Calculated properties

## RuCr$_3$Ta$_2$ [R-3m]
r2SCAN results
atomic volume: 14 Å³/atom

## SnMn$_3$ [Pm-3n]
PBEsol results
remark: not the ground state
atomic volume: 13 Å³/atom
experiment: SnMn3 (P63/mmc): volume 15.77 Å³/atom (diffraction)